ordered Hf0.5Ti0.5O2 in P2_12_12 by DFT-HSE06 (remark: without LO-TO splitting) → top zone-centre optical mode 810 cm⁻¹
orthorhombic lanthanum yttriate in Pnma by DFT-HSE06 (remark: without LO-TO splitting) → top zone-centre optical mode 615 cm⁻¹
rhombohedral zinc orthogermanate by DFT-HSE06 (remark: without LO-TO splitting) → top zone-centre optical mode 807 cm⁻¹ [experiment: highest zone-centre phonon = 802 cm⁻¹ (micro-Raman)]
zircon scandium orthovanadate by DFT-r2SCAN (remark: without LO-TO splitting) → top zone-centre optical mode 938 cm⁻¹ [experiment: highest zone-centre phonon = 914.2 cm⁻¹ (powder, Raman)]
wolframite-type scandium orthotantalate in P2/c by DFT-HSE06 (remark: without LO-TO splitting) → top zone-centre optical mode 840 cm⁻¹
Ga2Si3O9 in P6_3/mcm by DFT-r2SCAN (remark: without LO-TO splitting) → top zone-centre optical mode 1147 cm⁻¹
magnesium metasilicate in C2/c by DFT-r2SCAN (remark: without LO-TO splitting) → top zone-centre optical mode 1181 cm⁻¹ [experiment: MgSiO3 (R-3): highest zone-centre phonon = 802 cm⁻¹ (powder, 293 K, Raman spectroscopy)]
zircon-type lanthanum orthovanadate by DFT-r2SCAN (remark: without LO-TO splitting) → top zone-centre optical mode 884 cm⁻¹ [experiment: LaVO4 (P21/c): highest zone-centre phonon = 882 cm⁻¹ (single crystal, polarized Raman)]